DFT results

Sn₃PbSeS₃ (No. 123)
functional: LDA
formation energy: -0.5 eV per atom

Pb₄O₂SeTe (No. 10)
functional: MACE-MPA-0 (machine-learned potential)
formation energy: -0.7 eV per atom

Ag6In8BiSb (Cm)
functional: PW91
remark: doubtful: it includes the strain energy of another functional's geometry
formation energy: 0.0 eV per atom

WCoMo₂ (No. 12)
functional: MACE-MPA-0 (machine-learned potential)
formation energy: 0.2 eV per atom

Sn₃SiO₈ (No. 148)
functional: GGA-PBE
formation energy: -1.7 eV per atom

defect chalcopyrite CdAl2Te4 (I-4)
functional: GGA-PBEsol
formation energy: -0.4 eV per atom

PtPdSi₂ (No. 31)
functional: vdW-DF-cx
remark: doubtful: it includes the strain energy of another functional's geometry
formation energy: -0.6 eV per atom

YCI (No. 12), 2D form, 1L
functional: vdW-DF-cx
remark: doubtful: it includes the strain energy of another functional's geometry
formation energy: -1.1 eV per atom

Al₅BN₆ (No. 189)
functional: PET-MAD-S 1.6 (machine-learned potential)
remark: doubtful: it includes the strain energy of another functional's geometry
formation energy: -1.1 eV per atom

ScGaBi₂O₆ (No. 146)
functional: MACE-MPA-0 (machine-learned potential)
formation energy: -2.1 eV per atom

FeTaSe₄ (No. 8)
functional: MACE-MPA-0 (machine-learned potential)
remark: doubtful: it includes the strain energy of another functional's geometry
formation energy: -0.5 eV per atom

CuInW₂O₈ (No. 15)
functional: GGA-PBE
remark: doubtful: it includes the strain energy of another functional's geometry
formation energy: -1.8 eV per atom

Ge₃Si₃N₈ (No. 5)
functional: GGA-PBEsol
formation energy: -0.6 eV per atom

InBi (No. 129)
functional: MACE-MPA-0 (machine-learned potential)
formation energy: 0.0 eV per atom

ScTi₂Ru₃ (No. 164)
functional: GGA-PBEsol
formation energy: -0.7 eV per atom

HfZrO₄ (No. 88)
functional: LDA
formation energy: -3.9 eV per atom

BiSbSe2S (R3m)
functional: PET-OMat-S+D3(BJ) (machine-learned potential)
formation energy: -0.3 eV per atom

vacancy-ordered double perovskite Rb₂SnBr₆ (No. 225)
functional: rSCAN
remark: doubtful: it includes the strain energy of another functional's geometry
formation energy: -1.5 eV per atom

Au₂As₃ (No. 12)
functional: LDA
remark: doubtful: it includes the strain energy of another functional's geometry
formation energy: 0.0 eV per atom

chalcopyrite ZnSnP₂ (No. 122)
functional: MACE-MPA-0+D3(BJ) (machine-learned potential)
formation energy: -0.2 eV per atom
measured: formation enthalpy -86.6 kJ/mol

CrSi2-type TaGe₂
functional: r²SCAN
formation energy: -0.2 eV per atom

Ir₂PdNiSiGe₃ (No. 6)
functional: GGA-PBEsol
formation energy: -0.5 eV per atom

Ga₂CO (No. 156)
functional: SevenNet-l3i5 (machine-learned potential)
formation energy: -0.5 eV per atom

γ-AlH₃
functional: GGA-PBEsol
formation energy: 0.0 eV per atom
measured: formation enthalpy -7.1 kJ/mol (powder, DSC)

PtPdNi₂Ge₄ (No. 6)
functional: SCAN
remark: doubtful: it includes the strain energy of another functional's geometry
formation energy: -0.5 eV per atom

Mo₃CrN₄ (No. 164)
functional: GGA-PBE
remark: doubtful
formation energy: -0.4 eV per atom

NaLi₃C₄ (No. 25)
functional: MACE-MPA-0+D3(BJ) (machine-learned potential)
formation energy: 0.1 eV per atom

NbW₃C₄ (No. 44)
functional: GGA-PBE
formation energy: -0.2 eV per atom

wurtzite GaP (No. 186)
functional: GGA-PBEsol
formation energy: -0.4 eV per atom
measured: GaP (zincblende, F-43m): formation enthalpy -100.4 kJ/mol, or -0.5203 eV/atom (298.15 K)

Cu₂TlSe₂ (No. 139)
functional: PET-OMAD-S (machine-learned potential)
formation energy: -0.2 eV per atom
measured: formation enthalpy -118.6 kJ/mol (298 K, EMF of cells with a Cu+ solid electrolyte)

Al3GaTeSeS2 (P1)
functional: GGA-PBEsol
formation energy: -0.6 eV per atom

Tl₂SnF₆ (No. 164)
functional: PBE+SOC
remark: doubtful: it includes the strain energy of another functional's geometry
formation energy: -2.2 eV per atom